First-principles data

When a neutral gold-on-silver antisite defect ($\mathrm{Au_{Ag}}$) in Au$_2$AgSn in P4/mmm (32-atom supercell) is calculated with TM, the DOS within ~0.4 eV of E$_F$ is 0.299 states/eV per atom. We ran rVV10 on a neutral selenium vacancy defect ($\mathrm{v_{Se}}$) (next to 3 Mo) in NbMo$_3$S$_4$Se$_4$ in P-6m2 (36-atom supercell) and found that its DOS within ~0.4 eV of E$_F$ is 0.321 states/eV per atom. We ran HSE06 on TiNbWN3 in P3m1 and found that its DOS within ~0.4 eV of E$_F$ is 0.182 states/eV per atom. When Pt2Pd2SiGe in P4mm is calculated with PBEsol, the DOS within ~0.4 eV of E$_F$ is 0.205 states/eV per atom. When a neutral yttrium vacancy defect ($\mathrm{v_{Y}}$) in YSc$_4$ in I4/mmm (25-atom supercell) is calculated with r2SCAN, the DOS within ~0.4 eV of E$_F$ is 1.794 states/eV per atom. When CrRu in Pm-3m is calculated with r2SCAN-L, the DOS within ~0.4 eV of E$_F$ is 1.379 states/eV per atom, the spin polarization ratio near the Fermi energy is 82.71 % and the max. atomic spin moment m$_s$ is 2.184 μ_B. We ran PBEsol on B2 iron monoaluminide and found that its DOS within ~0.4 eV of E$_F$ is 1.166 states/eV per atom, its spin polarization ratio near the Fermi energy is -60.45 % and its max. atomic spin moment m$_s$ is 0.722 μ_B. In experiments on it, the ordered moment is 0 μB (for Fe). We ran HSE06 on Cu15In4 in P4/mmm and found that its DOS within ~0.4 eV of E$_F$ is 0.250 states/eV per atom. We ran PBEsol on RuCo$_2$NiAl$_4$ in P4/mmm and found that its DOS within ~0.4 eV of E$_F$ is 0.491 states/eV per atom. We ran r2SCAN+SOC on Mg substituting for Al in Al in I4/mmm (1 in 36) and found that its DOS within ~0.4 eV of E$_F$ is 0.350 states/eV per atom. When Mn$_7$FePd$_6$Ni$_2$ in C2 is calculated with r2SCAN (remark: not the ground state; doubtful: it relaxed to a cell whose proportions differ from the given one's by over 8%), the DOS within ~0.4 eV of E$_F$ is 0.447 states/eV per atom, the spin polarization ratio near the Fermi energy is -39.61 %, the max. atomic spin moment m$_s$ is 4.175 μ_B and the mixing energy relative to Mn$_4$Pd$_3$Ni and Fe$_4$Pd$_3$Ni in the I4/mmm structure is 14.69 meV/atom. We ran PBEsol on NaSiGe5 in Cmc21 and found that its DOS within ~0.4 eV of E$_F$ is 0.261 states/eV per atom and its highest zone-center phonon frequency of the computed cell is 362.9 cm-1. When a neutral W-on-Al antisite in V3W2Al in P4/mmm (24-atom cell) is calculated with vdW-DF3-opt1, the DOS within ~0.4 eV of E$_F$ is 0.848 states/eV per atom. We ran AM05 on neutral oxygen at an interstitial site ($\mathrm{O_{i}}$) in LaCr$_2$Si$_2$C in P4/mmm (24-atom supercell) and found that its DOS within ~0.4 eV of E$_F$ is 0.707 states/eV per atom, its spin polarization ratio near the Fermi energy is 7.76 %, its total magnetic moment per cell is 4.361 μ_B and its max. atomic spin moment m$_s$ is 0.745 μ_B. When a platinum atom occupying a copper lattice site ($\mathrm{Pt_{Cu}}$) (next to 2 Cu and 4 Zn) in Ba$_2$Cu$_4$Zn$_5$ in C2/m (12.5% Pt substitution) is calculated with r2SCAN, the DOS within ~0.4 eV of E$_F$ is 0.435 states/eV per atom. We ran optB88-vdW on HfZrSe2Te2 in P-3m1 and found that its DOS within ~0.4 eV of E$_F$ is 0.196 states/eV per atom. We ran r2SCAN on a gold atom occupying a ruthenium lattice site ($\mathrm{Au_{Ru}}$) in RuSn$_2$ in I4/mcm (1 of 8 replaced) and found that its DOS within ~0.4 eV of E$_F$ is 0.506 states/eV per atom. We ran r2SCAN on a neutral thallium self-interstitial ($\mathrm{Tl_{i}}$) in AgTlRhF$_6$ in P312 (27-atom supercell) and found that its DOS within ~0.4 eV of E$_F$ is 0.442 states/eV per atom, its spin polarization ratio near the Fermi energy is -51.05 %, its total magnetic moment per cell is 2 μ_B and its max. atomic spin moment m$_s$ is 0.373 μ_B. We ran PBEsol on a neutral V vacancy (next to 6 N) in Nb2VCN2 in P3m1 (48-atom cell) and found that its DOS within ~0.4 eV of E$_F$ is 0.455 states/eV per atom, its spin polarization ratio near the Fermi energy is 7.03 %, its total magnetic moment per cell is 1.308 μ_B and its max. atomic spin moment m$_s$ is 0.367 μ_B. When a neutral platinum vacancy defect ($\mathrm{v_{Pt}}$) in Y$_3$Pt$_4$Ge$_4$ in C2/m (33-atom supercell) is calculated with vdW-DF2, the DOS within ~0.4 eV of E$_F$ is 0.455 states/eV per atom. We ran HSE06 on a manganese atom occupying a cobalt lattice site ($\mathrm{Mn_{Co}}$) in TiCoNiZn in I-4m2 (1 of 8 replaced) and found that its DOS within ~0.4 eV of E$_F$ is 0.333 states/eV per atom. We ran PBEsol on a neutral zinc vacancy defect ($\mathrm{v_{Zn}}$) (site 2 of 5) in RhZn$_{15}$ in P312 (48-atom supercell) and found that its DOS within ~0.4 eV of E$_F$ is 0.263 states/eV per atom. When ZrPtSe$_2$Te$_2$ in P3m1 is calculated with rVV10, the DOS within ~0.4 eV of E$_F$ is 0.274 states/eV per atom. When a neutral aluminum vacancy defect ($\mathrm{v_{Al}}$) in Zr$_3$CoAl$_3$Sn$_2$ in P31m (27-atom supercell) is calculated with TASK, the DOS within ~0.4 eV of E$_F$ is 0.461 states/eV per atom, the spin polarization ratio near the Fermi energy is 12.17 %, the total magnetic moment per cell is 4.269 μ_B and the max. atomic spin moment m$_s$ is 1.167 μ_B. When HfAgZn in I4mm is calculated with r2SCAN, the DOS within ~0.4 eV of E$_F$ is 0.687 states/eV per atom. We ran vdW-DF3-opt2 on a potassium atom occupying a strontium lattice site ($\mathrm{K_{Sr}}$) (next to 6 Ba and 8 Sr) in Ba$_3$Sr$_4$ in I4/mmm (1 of 20 replaced) and found that its DOS within ~0.4 eV of E$_F$ is 1.461 states/eV per atom. When a copper atom occupying a nickel lattice site ($\mathrm{Cu_{Ni}}$) (site 2 of 7) in PdNi$_7$Ge$_4$ in Pm (1 of 14 replaced) is calculated with r2SCAN+rVV10, the DOS within ~0.4 eV of E$_F$ is 0.427 states/eV per atom. When a neutral carbon vacancy defect ($\mathrm{v_{C}}$) in discandium carbide in R-3m (36-atom supercell) is calculated with PBEsol (remark: doubtful: the average over energy may be far from the value at the Fermi level itself, and can even change the other way), the DOS within ~0.4 eV of E$_F$ is 0.803 states/eV per atom. We ran rev-vdW-DF2 on a tungsten atom occupying a scandium lattice site ($\mathrm{W_{Sc}}$) in NiAs-type scandium monotelluride (5.56% W substitution) and found that its DOS within ~0.4 eV of E$_F$ is 0.827 states/eV per atom. When a neutral Se vacancy (site 1 of 4) in TiSn2TaSe8 in C2/m (24-atom cell) is calculated with optB88-vdW, the DOS within ~0.4 eV of E$_F$ is 0.397 states/eV per atom. When CaNiGa$_4$ in Pmma is calculated with HSE06, the DOS within ~0.4 eV of E$_F$ is 0.267 states/eV per atom. We ran PBEsol on Al substituting for Ni in NbNiB2 in Pnma (25% Al) and found that its DOS within ~0.4 eV of E$_F$ is 0.306 states/eV per atom.